Simulation summary

[r2SCAN] ordered Mo0.5W0.5V4 (space group P4/n, tetragonal), 2/2 SL: atomic volume = 13.8 Å³/atom
[PET-MAD-S 1.6 (machine-learned potential)] wurtzite aluminum nitride: atomic volume = 10.4 Å³/atom; vs measured: volume 10.43 Å³/atom (diffraction)
[HSE06+D3] AlGaSe2Te (space group R3m, rhombohedral): atomic volume = 25.1 Å³/atom
[SG4] scandium indium selenide ScInSe2 (space group R3m, rhombohedral): atomic volume = 24.0 Å³/atom
[PBEsol] Rh4CuAl3 intermetallic (space group Pmmm, orthorhombic): atomic volume = 13.1 Å³/atom
[r2SCAN+D3(BJ)] CdO (space group Fm-3m): atomic volume = 13.0 Å³/atom; vs measured: volume 12.95 Å³/atom (diffraction)
[r2SCAN] ordered Ta0.5Nb0.5MnNi2 (space group P4/mmm, tetragonal), 1/1 SL: atomic volume = 12.7 Å³/atom
[PBEsol] LaAuCuGa2 intermetallic (space group P4/nmm, tetragonal): atomic volume = 18.9 Å³/atom
[SevenNet-0 (machine-learned potential)] A-type yttrium(III) oxide (space group P-3m1, trigonal): atomic volume = 13.9 Å³/atom; vs measured: Y2O3 (Ia-3): volume 15.07 Å³/atom (298 K, diffraction)
[PBEsol] SrMg2Au intermetallic (space group Cmcm, orthorhombic): atomic volume = 25.5 Å³/atom
[SevenNet-0 (machine-learned potential)] yttrium oxide Y4O (space group C2/c, monoclinic): atomic volume = 30.2 Å³/atom
[MACE-MPA-0 (machine-learned potential)] ordered SrSbO2Br0.5Cl0.5 (space group P-1, triclinic), 2/2 SL: atomic volume = 22.3 Å³/atom
[MACE-MPA-0 (machine-learned potential)] gadolinium dysprosium hydride GdDyH6 (space group P-6m2, hexagonal), 1/1 SL: atomic volume = 9.7 Å³/atom
[r2SCAN] L10 FeNi (space group P4/mmm, tetragonal): atomic volume = 11.2 Å³/atom; vs measured: volume 11.49 Å³/atom (diffraction)
[r2SCAN] ordered Hf1.5Zr1.5N (space group R32, rhombohedral), 1/1 SL: atomic volume = 17.7 Å³/atom
[PET-MAD-S 1.6 (machine-learned potential)] ordered Si0.5Ge0.5O2 (space group P2221, orthorhombic), 4/4 SL: atomic volume = 15.3 Å³/atom
[r2SCAN] LiScS2 (space group P3m1): atomic volume = 18.2 Å³/atom
[r2SCAN] rutile stannic oxide: atomic volume = 12.1 Å³/atom; vs measured: volume 11.92 Å³/atom (diffraction)
[PBEsol] YRh intermetallic (space group P63/mmc, hexagonal): atomic volume = 21.5 Å³/atom; vs measured: YRh (Pm-3m): volume 19.77 Å³/atom (diffraction)
[PBEsol] LaScW2Fe2 intermetallic (space group Pmna, orthorhombic), 2/2 SL: atomic volume = 16.8 Å³/atom
[MS-B86bl] PbSnTeSe (space group Pm), 1 + 1 superlattice: atomic volume = 32.4 Å³/atom
[PBEsol] AlBGa2P3Sb (space group P3m1, trigonal), 1/1 SL: atomic volume = 19.8 Å³/atom
[PBEsol] AlAg intermetallic (space group P-6m2, hexagonal), 3/3 SL: atomic volume = 16.4 Å³/atom; vs measured: AlAg (R-3m): volume 17.18 Å³/atom (diffraction)
[PET-OMAD-S (machine-learned potential)] ordered ScTe0.5Se0.25S0.25 (space group R3m, rhombohedral), 2/2 SL: atomic volume = 21.1 Å³/atom